Formula	Space group	Case	Functional	Result	lab value
galena (PbS)	Fm-3m	-1.5% uniaxial strain along [110]	r2SCAN+rVV10	theoretical density 7.619 g cm⁻³; average nearest-neighbor distance 2.962 Å; minimum first-shell distance around S 2.962 Å; longest S–neighbour distance in the first coordination sphere 2.972 Å; average Poisson strain 0.487 %	unstrained PbS (cubic, Fm-3m): density = 7.5 g/cm³
HfZr2S6	P-31m	-	r2SCAN+D3(BJ)	theoretical density 4.532 g cm⁻³; average nearest-neighbor distance 2.541 Å; unit cell dimension a 6.327 Å; cell length c 5.847 Å; average bond length from Hf to its 6 closest atoms 2.535 Å; average bond length from Zr to its 6 closest atoms 2.562 Å	-
orthorhombic Cs2 Pd2 Pt1 Se4	Fmmm, #69	-	r2SCAN	theoretical density 6.157 g cm⁻³; average nearest-neighbor distance 2.768 Å; unit cell dimension a 6.519 Å; length of lattice vector b 11.37 Å; cell length c 14.41 Å; average bond length from Pt to its 4 closest atoms 2.468 Å	-
LaCoAl4Ge2	R-3m	-	r2SCAN	theoretical density 4.826 g cm⁻³; average nearest-neighbor distance 2.536 Å; unit cell dimension a 4.097 Å; cell length c 32.02 Å; mean distance d<sub>avg</sub> of the 8 nearest atoms from the Co site 2.447 Å	-
tetragonal Al1 Si1 Y1	P4/nmm, #129	-	r2SCAN	theoretical density 4.086 g cm⁻³; average nearest-neighbor distance 2.756 Å; unit cell dimension a 4.028 Å; cell length c 7.213 Å; mean distance d<sub>avg</sub> of the 9 nearest atoms from the Y site 3.061 Å	-
tetragonal Pd2 Pt1 Ta1	P4/mmm, #123	-	r2SCAN	theoretical density 15.87 g cm⁻³; average nearest-neighbor distance 2.764 Å; unit cell dimension a 3.909 Å; cell length c 4.034 Å; mean distance d<sub>avg</sub> of the 12 nearest atoms from the Ta site 2.794 Å	-
hexagonal As1 La2 Pd2 Sn1	P-6m2, #187	-	r2SCAN	theoretical density 7.767 g cm⁻³; average nearest-neighbor distance 2.814 Å; unit cell dimension a 4.495 Å; cell length c 8.360 Å; mean distance d<sub>avg</sub> of the 3 nearest atoms from the Sn site 2.595 Å	-
CuAl3As2Te2	P-4m2	-	HSE06	theoretical density 4.532 g cm⁻³; average nearest-neighbor distance 2.516 Å; unit cell dimension a 4.123 Å; cell length c 11.85 Å; mean distance d<sub>avg</sub> of the 4 nearest atoms from the Al site 2.529 Å	-
rhombohedral Al2 Br6 Ra1	R3, #146	-	r2SCAN+D3(BJ)	theoretical density 3.794 g cm⁻³; average nearest-neighbor distance 2.472 Å; unit cell dimension a 7.115 Å; cell length c 22.74 Å; average bond length from Al to its 4 closest atoms 2.408 Å	-
tetragonal Cu1 La1 O1 S1	P4/nmm, #129	-	PBEsol	theoretical density 6.406 g cm⁻³; average nearest-neighbor distance 2.359 Å; unit cell dimension a 3.936 Å; cell length c 8.385 Å; mean distance d<sub>avg</sub> of the 4 nearest atoms from the La site 2.339 Å	density = 6.14 g/cm³ (measured density), a = 3.993, c = 8.553 Å (ZrCuSiAs type)
cubic S2 Zr1	Fd-3m, #227	-	HSE06	theoretical density 3.618 g cm⁻³; average nearest-neighbor distance 2.564 Å; unit cell dimension a 10.45 Å; mean distance d<sub>avg</sub> of the 6 nearest atoms from the Zr site 2.564 Å	S2 Zr1 (phase not stated): density = 3.87 g/cm³ (hexagonal)
rhombohedral Au1 S2 V1	R-3m, #166	-	PBEsol	theoretical density 8.014 g cm⁻³; average nearest-neighbor distance 2.325 Å; unit cell dimension a 3.139 Å; cell length c 22.73 Å; mean distance d<sub>avg</sub> of the 6 nearest atoms from the V site 2.321 Å	-
orthorhombic InVO<sub>4</sub>	-	-	r2SCAN	theoretical density 4.690 g cm⁻³; average nearest-neighbor distance 1.776 Å; unit cell dimension a 5.745 Å; length of lattice vector b 8.523 Å; cell length c 6.645 Å; mean distance d<sub>avg</sub> of the 6 nearest atoms from the In site 2.165 Å	a = 5.765, b = 8.542, c = 6.592 Å (on the paper's own axes); InVO4 (phase not stated): density = 4.61 g/cm³ (crystalline phase)
monoclinic Ni1 Pd1 V4	P2/m, #10	-	r2SCAN	theoretical density 7.902 g cm⁻³; average nearest-neighbor distance 2.560 Å; average bond length from Pd to its 12 closest atoms 2.655 Å; average bond length from Ni to its 12 closest atoms 2.655 Å	-
monoclinic Ge1 O3 Zn1	C2/m, #12	-	r2SCAN	theoretical density 5.904 g cm⁻³; average nearest-neighbor distance 1.848 Å; unit cell dimension a 12.36 Å; length of lattice vector b 2.981 Å; cell length c 5.886 Å; β (conventional cell) 105.2 °	-
beta-MoO<sub>3</sub>	P2<sub>1</sub>/c, #14	-	PBEsol	theoretical density 4.457 g cm⁻³; average nearest-neighbor distance 1.758 Å; unit cell dimension a 5.292 Å; length of lattice vector b 5.204 Å; cell length c 7.791 Å; β (conventional cell) 91.27 °	MoO3 (molybdite, orthorhombic, Pnma): density = 4.692 g/cm³ (294 K)
KLiSe	Pnma	-	r2SCAN	theoretical density 2.874 g cm⁻³; average nearest-neighbor distance 2.835 Å; unit cell dimension a 7.849 Å; length of lattice vector b 4.538 Å; cell length c 8.112 Å; average bond length from Se to its 4 closest atoms 2.755 Å	-
rhombohedral Be1 Cd3 Se1 Te3	R3m, #160	-	r2SCAN	theoretical density 5.464 g cm⁻³; average nearest-neighbor distance 2.650 Å; unit cell dimension a 4.403 Å; cell length c 43.87 Å; mean distance d<sub>avg</sub> of the 4 nearest atoms from the Be site 2.553 Å	-
tetragonal As1 Bi1 In2	I-42d, #122	-	r2SCAN	theoretical density 6.434 g cm⁻³; average nearest-neighbor distance 2.728 Å; unit cell dimension a 6.443 Å; cell length c 12.77 Å; mean distance d<sub>avg</sub> of the 4 nearest atoms from the Bi site 2.904 Å	-
BaZn2SnGe	Imm2	-	r2SCAN	theoretical density 6.411 g cm⁻³; average nearest-neighbor distance 2.802 Å; unit cell dimension a 4.634 Å; length of lattice vector b 4.685 Å; cell length c 10.96 Å; mean distance d<sub>avg</sub> of the 4 nearest atoms from the Sn site 2.753 Å	-
monoclinic AlNbO<sub>4</sub>	C2/m, #12	-	r2SCAN	theoretical density 4.329 g cm⁻³; average nearest-neighbor distance 1.859 Å; unit cell dimension a 12.14 Å; length of lattice vector b 3.767 Å; cell length c 6.482 Å; β (conventional cell) 107.8 °	a = 12.156, b = 3.735, c = 6.489 Å (X-ray powder diffraction, on the paper's own axes)
Sr2AuGa3	P-6m2	-	r2SCAN	theoretical density 6.308 g cm⁻³; average nearest-neighbor distance 2.833 Å; unit cell dimension a 4.455 Å; cell length c 8.904 Å; mean distance d<sub>avg</sub> of the 3 nearest atoms from the Au site 2.572 Å	-
monoclinic F2 K3 N4 Na1	Cm, #8	-	r2SCAN	theoretical density 2.318 g cm⁻³; average nearest-neighbor distance 1.980 Å; unit cell dimension a 13.78 Å; length of lattice vector b 3.625 Å; cell length c 6.745 Å; β (conventional cell) 94.91 °	-
CuYCl4	I-4	-	r2SCAN	theoretical density 2.880 g cm⁻³; average nearest-neighbor distance 2.346 Å; mean distance d<sub>avg</sub> of the 4 nearest atoms from the Y site 2.524 Å	-
rhombohedral Ag1 Te2 Y1	R3m, #160	-	r2SCAN	theoretical density 5.112 g cm⁻³; average nearest-neighbor distance 2.847 Å; unit cell dimension a 4.760 Å; cell length c 22.45 Å; mean distance d<sub>avg</sub> of the 4 nearest atoms from the Y site 2.964 Å	Ag1 Te2 Y1 (trigonal, CuScS2 type, P3m1): density = 6.6 g/cm³ (X-ray)
orthorhombic Mo1 Nb1	Cmmm, #65	-	r2SCAN	theoretical density 9.398 g cm⁻³; average nearest-neighbor distance 2.770 Å; unit cell dimension a 3.224 Å; length of lattice vector b 4.595 Å; cell length c 4.505 Å; shortest distance between molybdenum and a neighbouring atom 2.770 Å	-
Ta2Pb2CGe3	Pmm2	-	r2SCAN	theoretical density 8.437 g cm⁻³; average nearest-neighbor distance 2.460 Å; unit cell dimension a 3.134 Å; length of lattice vector b 4.587 Å; cell length c 13.78 Å; mean distance d<sub>avg</sub> of the 4 nearest atoms from the Ta site 2.432 Å	-
rhombohedral Br1 Cl2 K1	R-3m, #166	-	PBEsol	theoretical density 2.837 g cm⁻³; average nearest-neighbor distance 2.630 Å; unit cell dimension a 5.794 Å; cell length c 11.47 Å; mean distance d<sub>avg</sub> of the 8 nearest atoms from the K site 3.370 Å	-
trigonal Ag1 Au2 Ga2	P-3m1, #164	-	r2SCAN	theoretical density 11.39 g cm⁻³; average nearest-neighbor distance 2.614 Å; unit cell dimension a 4.468 Å; cell length c 5.406 Å; mean distance d<sub>avg</sub> of the 8 nearest atoms from the Au site 2.723 Å	-
cubic Pb3 Sn1 Te4	Pm-3m, #221	-	PBEsol	theoretical density 7.905 g cm⁻³; average nearest-neighbor distance 3.202 Å; unit cell dimension a 6.405 Å; average bond length from Pb to its 6 closest atoms 3.202 Å; average bond length from Sn to its 6 closest atoms 3.202 Å	-
MgPbTi2O6	Pmm2	-	r2SCAN	theoretical density 5.454 g cm⁻³; average nearest-neighbor distance 1.925 Å; unit cell dimension a 3.754 Å; length of lattice vector b 7.532 Å; cell length c 4.557 Å; mean distance d<sub>avg</sub> of the 8 nearest atoms from the Mg site 2.487 Å	-
Ni5Sn	R32	-	r2SCAN	theoretical density 9.621 g cm⁻³; average nearest-neighbor distance 2.513 Å; unit cell dimension a 4.423 Å; cell length c 12.60 Å; mean distance d<sub>avg</sub> of the 12 nearest atoms from the Ni site 2.559 Å	-